First-principles data

According to optB88-vdW, the (10-10) surface of NiAs-type PtSn [P63/mmc] (14.3 Å film) has a density of states within about 0.2 eV of the Fermi level of 0.446 states/eV per atom.
At the PBEsol level, Mn$_3$Ge(111) [Pm$\bar{3}$m] (film 6.2 angstroms in thickness) shows a surface energy of 2.1 J/m2.
According to PET-OMAD-S (machine-learned potential), ordered Ba$_{0.5}$Sr$_{0.5}$TiO$_3$ [Fm$\bar{3}$m] (remark: doubtful: the cell and its end members may not have kept one structure) has an energy of mixing from SrTiO3 and BaTiO3 in the I4/mcm structure of 6.866 meV/atom.
According to PBEsol, ordered Ga$_{0.75}$Al$_{0.25}$As$_{0.25}$Sb$_{0.75}$ [R3m] (with -1.5% equibiaxial strain parallel to (0001) in the ordered crystal's frame) has a lattice constant a of 4.187 Å and a lattice constant c of 41.90 Å.
At the MACE-MPA-0 (machine-learned potential) level, a neutral In monovacancy (site 5 of 5) in In$_5$AlAs$_6$ [P3m1] (36-atom supercell, referenced to the pure elements) shows a formation energy of 2.3 eV.
At the optB88-vdW level, the (110) surface of B2 FeRh [Pm-3m] (12.8 Å film) shows a work function of 4.8 eV.
According to PBE+D3(BJ), a sheet of Janus PtSSe (2 monolayers) (remark: doubtful) has an ionization energy of 5.7 eV.
At the PBEsol level, the (010) surface of VW [Cmmm] (6.6 Å film) shows a work function of 4.9 eV.
According to PBE+D3, a neutral F interstitial in InGaAlSb$_3$ [P3m1] (24-atom host supercell) has a calculated gap between filled and empty levels of 0.000 eV.
According to r2SCAN, Mg2Cd2HgTe5 [C2] has a hole mass (harmonic mean over directions) of 0.292 m_e.
Measurements on Cu3Pd (Pm-3m) find a volume of 12.56 Å³/atom (diffraction). At the PBE level, L12 Cu$_3$Pd shows a volume of 13 Å³/atom.
At the PBE level, CoFe(10$\bar{1}$0) [R$\bar{3}$m] (film 5.7 angstroms in thickness) (remark: doubtful: it includes the strain energy of another functional's geometry) shows a surface energy of 2.3 J/m2.